Calculated properties

| Compound | Space group | Method | Result | measured |
|---|---|---|---|---|
| K2BaSnTe4 | I-42m | r²SCAN+rVV10 | calculated minimum direct energy gap 1.12 eV | - |
| ScI2F | No. 71 | HSE06 | calculated minimum direct energy gap 2.78 eV | - |
| Sn4Se3Cl2 | No. 164 | HSE06 | calculated minimum direct energy gap 0.53 eV; calculated band gap with SOC 0.47 eV | - |
| monoclinic potassium hexabromostannate | - | HSE06 | calculated minimum direct energy gap 2.81 eV; calculated band gap with SOC 2.74 eV | - |
| cubic perovskite cesium calcium bromide | - | HSE06 | calculated minimum direct energy gap 5.97 eV | - |
| Li4CaP2 | No. 166 | HSE06 | calculated minimum direct energy gap 2.79 eV; crystallographic density D_x 1.87 g/cm³; formation energy with respect to competing phases 3 meV/atom | - |
| half-Heusler FeTiTe | - | HSE06 | calculated minimum direct energy gap 2.63 eV | - |
| KNaH2 | No. 166 | HSE06 | calculated minimum direct energy gap 4.76 eV | - |
| Rb2HgS2 | No. 139 | HSE06 | calculated minimum direct energy gap 3.10 eV | - |
| NaZnWN3 | No. 67 | HSE06 | calculated minimum direct energy gap 2.14 eV | - |
| CaThNb2O8 | C2 | HSE06 | calculated minimum direct energy gap 5.49 eV | - |
| ferroelectric orthorhombic zirconia | - | HSE06 | calculated minimum direct energy gap 5.64 eV | ZrO2 (monoclinic, P21/c): smallest direct gap = 5.3 eV (electron energy loss spectroscopy) |
| LuSI | No. 59 | HSE06+D3 | calculated minimum direct energy gap 3.29 eV; crystallographic density D_x 6.01 g/cm³; formation energy with respect to competing phases 3 meV/atom | LuSI (hexagonal): density = 5.7 g/cm³ (X-ray density) |
| strontium selenogallate (SrGa2Se4) | No. 97 | HSE06 | calculated minimum direct energy gap 2.99 eV | - |
| CuScIn2Cl6 | No. 225 | r2SCAN | calculated minimum direct energy gap 1.93 eV | - |
| Li6TiSi2O9 | No. 36 | HSE06 | calculated minimum direct energy gap 5.55 eV | - |